{"formula": "ordered K₀.₅Li₀.₅CuCl₂", "sg": "I222", "xc": "HSE06 hybrid DFT", "volume [Å³ per atom]": 25.2}
{"formula": "PtIr₅", "sg": "P4/mmm", "xc": "PET-MAD-S 1.6 (machine-learned potential)", "volume [Å³ per atom]": 14.4}
{"formula": "FePSe", "sg": "P2₁/c", "xc": "r2SCAN meta-GGA", "volume [Å³ per atom]": 14.4}
{"formula": "Au₃Cu₂Pd₃", "sg": "Amm2", "xc": "DFT (PBEsol)", "volume [Å³ per atom]": 14.7}
{"formula": "Ti2Nb3N5", "sg": "I4/mmm", "xc": "r2SCAN meta-GGA", "volume [Å³ per atom]": 10.3}
{"formula": "In₃ScSi₄O₁₄", "sg": "R3̄m", "xc": "r2SCAN meta-GGA", "volume [Å³ per atom]": 9.5}
{"formula": "Sn₃S₄Se₂", "sg": "C2/m", "xc": "rev-vdW-DF2", "volume [Å³ per atom]": 24.2}
{"formula": "MgCd3SeTe3", "sg": "Cm", "xc": "r2SCAN meta-GGA", "volume [Å³ per atom]": 33.2}
{"formula": "Al₃Ag₄", "sg": "C2/m", "xc": "DFT (PBEsol)", "volume [Å³ per atom]": 16.1}
{"formula": "TaZrSi", "sg": "I4/mmm", "xc": "PET-OMat-S (machine-learned potential)", "volume [Å³ per atom]": 18.3}
{"formula": "InAgPdHf", "sg": "F4̄3m", "xc": "PET-OMAD-S (machine-learned potential)", "volume [Å³ per atom]": 17.8}
{"formula": "ordered In₀.₂₅Al₀.₇₅As₀.₂₅Sb₀.₇₅", "sg": "Cm", "xc": "DFT (PBEsol)", "volume [Å³ per atom]": 28.7}
{"formula": "GaAl₄Ni₁₈Si", "sg": "I4/mmm", "xc": "DFT (PBEsol)", "volume [Å³ per atom]": 10.8}
{"formula": "Pd₆NbSc", "sg": "P4/mmm", "xc": "DFT (PBEsol)", "volume [Å³ per atom]": 15.1}
{"formula": "InGeTe", "sg": "R3̄m", "xc": "MACE-MPA-0+D3(BJ) (machine-learned potential)", "volume [Å³ per atom]": 31.2}
{"formula": "triiron aluminide", "sg": "Cmcm", "xc": "PET-OMat-S (machine-learned potential)", "volume [Å³ per atom]": 12.1}
{"formula": "Ni3Al2", "sg": "Fdd2", "xc": "MACE-MPA-0 (machine-learned potential)", "volume [Å³ per atom]": 11.8}
{"formula": "MoZr₂Ge₂", "sg": "P4/mbm", "xc": "MACE-MPA-0 (machine-learned potential)", "volume [Å³ per atom]": 18.0}
{"formula": "Al₉Pt₃Ir₃W₈Mo", "sg": "P1", "xc": "PET-OMAD-S (machine-learned potential)", "volume [Å³ per atom]": 14.9}
{"formula": "CoSiGe", "sg": "F-43m", "xc": "SOGGA11", "volume [Å³ per atom]": 14.3}
{"formula": "La2I5", "sg": "P21/m", "xc": "r2SCAN meta-GGA", "volume [Å³ per atom]": 41.6, "measured": "volume = 39.52 Å³/atom (293 K, diffraction)"}
{"formula": "hedyphane (Pb₃Ca₂As₃O₁₂Cl)", "xc": "MACE-MPA-0 (machine-learned potential)", "volume [Å³ per atom]": 16.0, "measured": "volume = 15.23 Å³/atom (diffraction)"}
{"formula": "GaCd₂LiSe₄", "sg": "I4̄2m", "xc": "r2SCAN-L", "volume [Å³ per atom]": 26.3}
{"formula": "VAg₂BaS₄", "sg": "I222", "xc": "DFT (PBEsol)", "volume [Å³ per atom]": 22.4}
{"formula": "Ir5Rh4", "sg": "I4/mmm", "xc": "DFT (PBEsol)", "volume [Å³ per atom]": 13.8}
{"formula": "ZnMg₂K₃As₃O₁₂", "sg": "C2", "xc": "DFT (PBEsol)", "volume [Å³ per atom]": 17.5}
{"formula": "LuH₂Br", "sg": "R3̄m", "xc": "HSE06+D3", "volume [Å³ per atom]": 14.9}
{"formula": "Zn₃Fe₃Sc₆B₂C", "sg": "C2/m", "xc": "DFT (PBEsol)", "volume [Å³ per atom]": 15.3}
{"formula": "CeAl2Ge2", "sg": "P-3m1", "xc": "PET-OMat-S (machine-learned potential)", "volume [Å³ per atom]": 21.9}
{"formula": "MgPtCuIn", "sg": "F-43m", "xc": "SevenNet-0 (machine-learned potential)", "volume [Å³ per atom]": 16.6}
{"formula": "OsTeSe", "sg": "P2/m", "xc": "PET-MAD-S 1.6 (machine-learned potential)", "volume [Å³ per atom]": 21.3}
{"formula": "MgB₂S₄", "sg": "I4/m", "xc": "MACE-MPA-0 (machine-learned potential)", "volume [Å³ per atom]": 17.6}